Compound & Symmetry & Case & Method & Remark & Result & observed \\
\hline
MgZnSi2O6 & R3 & neutral F interstitial, 40-atom cell & HSE06@PBE & - & calculated ε(lowest unoccupied) − ε(highest occupied) 3.574 eV; net spin magnetic moment per cell 1 μ_B; max. atomic spin moment ms 0.370 μ_B & - \\
orthorhombic PdGe(010) slab & - & 5.3 Å film & DFT-PBEsol & - & N(E) within ~0.4 eV of EF 0.439 states/eV per atom & - \\
orthorhombic Hf2WTiO8 & Cmmm & substitutional tantalum impurity at the hafnium site, 1 in 4 & DFT (LDA) & doubtful: the cells may differ in a second way, such as a distortion that only some of them made, so their differences needn't come from the stated change & substitutional energy 2.41 eV & - \\
trigonal WMoSe3Te & P3m1 & substitutional tantalum impurity at the tungsten site, 1 in 4 & hybrid DFT (HSE06) & - & calculated largest energy gap near the Fermi level 0.587 eV; calculated ε(lowest unoccupied) − ε(highest occupied) 0.000 eV & - \\
cubic Si & Ia-3 & - & DFT (r2SCAN) & - & volume per atom 18.4 Å³ per atom & volume 18.26 Å³/atom (diffraction) \\
hexagonal YAuGe(11-20) slab & P63mc & 4.4 Å film & DFT-PBEsol & - & E_vac − EF 4.12 eV & - \\
willemite-II Si3N4 & - & - & SevenNet-0 (machine-learned potential) & - & heat of formation -1.06 eV per atom & Si3N4 (β, P63): formation enthalpy -827.8 kJ/mol \\
cubic KBH4(110) slab & F-43m & 11.9 Å film & DFT-PBE & - & electron affinity χ 1.21 eV & - \\
cubic SrTiO3 & - & - & DFT-PBEsol & - & volume per atom 11.8 Å³ per atom & volume 11.91 Å³/atom (diffraction) \\
WSSe & - & substitutional phosphorus impurity at the sulfur site in a sheet, 1 in 12 & DFT-PBE & - & a 3.264 Å; vertical height h between the lowest and highest atoms 3.248 Å; doped-site bond distance d_avg, averaged over the 3 nearest neighbours 2.411 Å; ΔA_atom/A_atom 0.697 % & - \\
ZnSnPAs & Cc & (010) surface, 4.1 Å film & DFT-PBE & - & electron affinity χ 4.23 eV & - \\
orthorhombic ordered Ga0.2Al0.8As(100) slab & Imm2 & 4.0 Å film & DFT-PBE & - & ionization energy 5.54 eV & - \\